Calculated properties

Formula & Space group & Case & Functional & Remark & Result & measured \\
\hline
ScAl4N5 & I-4m2 & Er substituting for Sc, 1 in 5 & HSE06 & - & computed energy gap between occupied and unoccupied states 3.749 eV; cell spin magnetic moment 3 Bohr magnetons; largest on-site spin moment 2.972 Bohr magnetons & - \\
CaSn4Se6 & - & (100) film, about 9 Å thick (on the ordered crystal's own axes), with S for the outermost Se & HSEsol & - & work function Φ 4.96 eV & - \\
MgPt5Sn & P4/mmm & neutral Pt-on-Mg antisite, 28-atom cell & r2SCAN & - & density of states within about 0.4 eV of the Fermi energy 0.667 states/eV per atom & - \\
Au$_{3}$Ag$_{3}$Al$_{2}$ & P-62m, No. 189 & Hg replacing Au, 1/9 substitution & r2SCAN+SOC & - & energy of substitution 0.97 eV & - \\
Zr$_{5}$RuCo$_{4}$ & P4/mmm, No. 123 & (101) slab, 9.3 Å thick film & HSEsol & - & density of states within about 0.2 eV of the Fermi energy 0.483 states/eV per atom; degree of spin polarisation around E$_{F}$ 16.70 %; largest on-site spin moment 1.797 Bohr magnetons & - \\
ZrPtS3Se & P3m1 & neutral Pt vacancy, 24-atom cell, from the pure elements & LDA & doubtful: it includes the strain energy of another functional's geometry & formation enthalpy 3.76 eV & - \\
Hf$_{2}$Ti$_{2}$S$_{5}$Se$_{3}$ & Pm, No. 6 & neutral interstitial Cu atom, 24-atom supercell, referenced to the pure elements & rVV10 & - & formation enthalpy 0.20 eV & - \\
SrCu$_{2}$O$_{2}$ & I4$_{1}$/amd, No. 141 & - & WC & - & computed largest E$_{g}$ near the Fermi energy 1.785 eV; computed energy gap between occupied and unoccupied states 1.785 eV & band gap 3.34 eV (polycrystal, spectroscopic ellipsometry) \\
A15 V$_{3}$Ge & - & - & rev-vdW-DF2 & - & density of states within about 0.4 eV of the Fermi energy 1.292 states/eV per atom & - \\
CdIn15Se16 & P3m1 & - & r2SCAN+D4 & doubtful: the moment doesn't fit the electron count, so bands are partly filled on this k-mesh & largest on-site spin moment 0.040 Bohr magnetons & - \\
Pd$_{6}$CuIn$_{5}$ & C2/m, No. 12 & - & r2SCAN & - & density of states within about 0.4 eV of the Fermi energy 0.357 states/eV per atom & - \\
Ru$_{5}$Pt$_{4}$ & I4/mmm, No. 139 & (001) slab, 7.6 Å thick film & r2SCAN & - & work function Φ 5.31 eV & - \\
BaHOBr & Pnma, No. 62 & (010) slab, 6.5 Å thick film & HLE17 & - & conduction band minimum below the vacuum level 1.74 eV & - \\
Au$_{2}$Sn$_{3}$ & R-3c, No. 167 & Ag replacing Au, 1/12 substitution & HSEsol & - & density of states within about 0.4 eV of the Fermi energy 0.353 states/eV per atom & - \\
Au$_{3}$Ag$_{7}$Sn & P3m1, No. 156 & neutral Sn self-interstitial, 33-atom host supercell & r2SCAN & - & maximum host-atom displacement Δr$_{max}$ 2.713 Å & - \\
WRu3Ge4 & R3 & - & AM05 & - & computed energy band gap 0.00 eV & - \\
TaAsTe & Immm, No. 71 & - & PBEsol & - & elastic Debye temperature θ$_{D}$ 295.7 K & - \\
MgCd2HgTe4 & I-4 & - & PBEsol & - & computed energy band gap 0.67 eV & - \\
trigonal barium disilicide & - & neutral interstitial K atom, 54-atom supercell, Si-rich conditions & PBEsol & doubtful: the cells may differ in a second way, such as a distortion that only some of them made, so their differences needn't come from the stated change & formation enthalpy 2.75 eV & - \\
L12 AgCu$_{3}$ & - & neutral Ag on the Cu site, 32-atom host supercell & r2SCAN & - & average outward relaxation of the first-neighbor shell around the defect 0.054 Å; maximum host-atom displacement Δr$_{max}$ 0.060 Å & - \\
YIr$_{4}$B$_{4}$ & P4$_{2}$/n, No. 86 & - & r2SCAN & - & a-axis length 7.604 Å; cell parameter along the c axis 3.962 Å & a = 7.547, c = 3.98 Å (NdCo4B4 type, X-ray diffraction) \\
Y$_{6}$FeSn$_{2}$ & P-62m, No. 189 & (10-10) slab, 13.9 Å thick film & vdW-DF2 & - & work function Φ 2.81 eV & - \\
MgZrZn$_{2}$ & - & slab cut parallel to the (110) plane, ≈12 Å thick, Mg → Li substitution at the outermost Mg sites & PBEsol & - & density of states within about 0.2 eV of the Fermi energy 0.619 states/eV per atom & - \\
BaSr$_{5}$N$_{3}$H$_{3}$ & P31m, No. 157 & - & r2SCAN & - & bulk modulus B 39 GPa & - \\